DFT results

crystal; symmetry; case; method; remark; result; lab value
ordered Hg₀.₅Zn₀.₅Te; #115; -4.5% uniaxial strain along [001]; PBEsol; -; softest optical mode frequency at q = 0 (negative if unstable) 28.01 cm^-1; -
MgCd₂Te₃; #156; -; PBEsol; -; calculated Eg 1.04 eV; -
ZrSnSe4; -; sheet, on the lattice of TiSnSe4; PBEsol; -; work function φ 5.66 eV; -
Hf₄CP₃; #47; -; rSCAN; -; density of states within about 0.2 eV of the Fermi energy 0.357 states/eV per atom; -
WRh₃; #194; +1% biaxial strain in the (0001) plane; PBE; -; V/N 14.5 Å3/atom; unstrained WRh3 (P63/mmc): volume 14.00 Å³/atom (diffraction)
Co₄MgGe; #187; -; PBE; -; "theoretical density 7.584 g cm⁻³; mean distance to the closest neighbouring atom 2.404 Å; lattice parameter a 4.140 Å; c lattice constant 4.908 Å; mean distance between the magnesium site and the 11 closest atoms 2.566 Å"; -
B2 CoAl; Pm-3m; at 3 GPa; PW91; -; "density of states within about 0.2 eV of the Fermi energy 0.414 states/eV per atom; average band velocity magnitude at EF 2.864 10⁵ m/s"; -
ordered Si₀.₅Sn₀.₅; #216; -; PBEsol; -; mh* (harmonic average over directions) 0.085 m₀; -
ScNbSi4; F222; -; r2SCAN; -; calculated Eg 0.00 eV; -
wurtzite zinc oxide; #186; +1% uniaxial strain along [11-20], other dimensions held; PBE; -; "strain-induced change in total energy 0.703 meV atom⁻¹; uniaxial stress (tension positive) 1.867 GPa"; -
Li₃Pb; #225; -; r2SCAN; -; "second-order elastic constant C44 33.35 GPa; polycrystalline Poisson's ratio ν (Hill average) 0.225"; -
In2PAs; P-4m2; -; PBEsol; -; "second-order elastic constant C44 38.83 GPa; polycrystalline Poisson's ratio ν (Hill average) 0.292; empirically predicted hardness HV 4.432 GPa; polycrystalline longitudinal sound velocity 4.378 km s⁻¹; speed of sound (shear waves, polycrystal) 2.371 km s⁻¹; ΘD (elastic) 263.6 K"; -
Al6N5P; P-6m2; -; HSE06@PBE; -; calculated minimum direct energy gap 2.272 eV; -
Li₈GeO₆; #148; +1.6% biaxial strain in the (0001) plane; PBEsol; -; V/N 8.2 Å3/atom; unstrained Li8GeO6 (P63cm): volume 9.37 Å³/atom (diffraction)
Mg4ReN4; P-43m; -; MACE-MPA-0 (machine-learned potential); -; ΔHf -0.12 eV atom⁻¹; -
Sn₂ZrS₅Se; #156; -; rev-vdW-DF2; -; ΔHf -0.88 eV atom⁻¹; -
YSc₂In₂N₅; #44; -1% uniaxial strain along [100]; SevenNet-l3i5 (machine-learned potential); -; V/N 12.8 Å3/atom; -
V₂O₃ (vanadium sesquioxide); #166; -; PBEsol; -; "lattice parameter a 6.019 Å; c lattice constant 8.666 Å; theoretical density 2.746 g cm⁻³; mean distance to the closest neighbouring atom 1.761 Å; minimum first-shell distance around V 1.761 Å; first-shell V bond distance (max.) 1.761 Å"; V2O3 (R-3c): density 4.84 g/cm³ (specific gravity)
CdZn5O6; P3m1; -1% biaxial strain in the (0001) plane; PBE; -; "lattice parameter a 3.298 Å; c lattice constant 16.51 Å; theoretical density 5.717 g cm⁻³; mean distance to the closest neighbouring atom 2.008 Å; minimum first-shell distance around Cd 2.169 Å; first-shell Cd bond distance (max.) 2.237 Å"; -
GeSi3; Cm; -; vdW-DF-cx; -; calculated minimum direct energy gap 0.383 eV; -
RbSnBr₃ (rubidium tin bromide); #221; -; PBE0@PBE; -; calculated minimum direct energy gap 1.600 eV; -
ZrSSe; #164; -; PBE+D3(BJ); doubtful; V/N 23.0 Å3/atom; -
TiNF (titanium nitride fluoride); #216; on the lattice of ZrNF; PBEsol; -; "mean distance to the closest neighbouring atom 2.231 Å; mean distance between the titanium site and the 8 closest atoms 2.231 Å"; -
WCoCuAl; P4mm; -1% uniaxial strain along [100]; r2SCAN; -; "density of states within about 0.2 eV of the Fermi energy 0.504 states/eV per atom; average band velocity magnitude at EF 4.022 10⁵ m/s; strain-induced change in total energy 0.926 meV atom⁻¹; uniaxial stress (tension positive) -2.257 GPa"; -